Simulation summary

Within GFN1-xTB (tight binding), ordered Sn0.1Si0.9 (#119) ([001] axis strained uniaxially by -1%) is found to have a calculated direct gap Eg,dir of 0.348 eV.

Within PBE+D3(BJ), TiMo3S8 (#187) (under biaxial strain of -3% in the (0001) plane) (remark: doubtful: the average over energy may be far from the value at the Fermi level itself, and can even change the other way) is found to have a mean density of states in a window of roughly ±0.4 eV centred on EF of 0.148 states/eV per atom.

Within PBEsol+D3, orthorhombic SiSe2 (#72) (under biaxial strain of -0.75% in the (001) plane) (remark: doubtful: it relaxed to a cell whose proportions differ from the given one's by over 8%) is found to have a volume of 25.2 Å3/atom. As measured, unstrained SiSe2 (Ibam) has a volume of 28.25 Å³/atom (diffraction).

ordered Sc0.8In0.2N (#166) (under biaxial strain of -2% in the (0001) plane) was studied in PBE, where its calculated direct gap Eg,dir equals 1.262 eV.

Within PBE, Ti2MnSn (Fm-3m) (remark: doubtful; without LO-TO splitting) is found to have a top zone-centre optical mode of 251 1/cm.

Within rVV10, ordered PbSiSe1.5Te1.5 (#8) is found to have a lattice parameter along the a axis of 22.18 Å, a b-axis lattice constant of 3.761 Å, a c lattice constant of 7.146 Å, a calculated density of 6.183 g/cc, a mean nearest-neighbour distance of 2.662 Å and a β angle of the conventional unit cell of 100.7 degrees.

antiperovskite Sc3AlC (#221) was studied in LDA, where its mean density of states in a window of roughly ±0.2 eV centred on EF equals 0.272 states/eV per atom.

Within B3LYP, Ga3PSb2 (F222) is found to have a calculated Eg of 0.90 eV.

Ca3Au8 (Im-3m) (at 3 GPa) was studied in r2SCAN, where its mean density of states in a window of roughly ±0.4 eV centred on EF equals 0.382 states/eV per atom.

A sheet of BiTeCl (εxx = +1.6%, other strain components zero, x ∥ shortest lattice vector) was studied in PBE (remark: doubtful), where its EA equals 4.07 eV.

LaYGa2O6 (#123) was studied in PBE (remark: doubtful: it includes the strain energy of another functional's geometry), where its formation energy from the elements equals -2.45 eV per atom.

ordered GaSb0.25P0.75 (#215) was studied in GFN1-xTB (tight binding), where its volume equals 23.9 Å3/atom.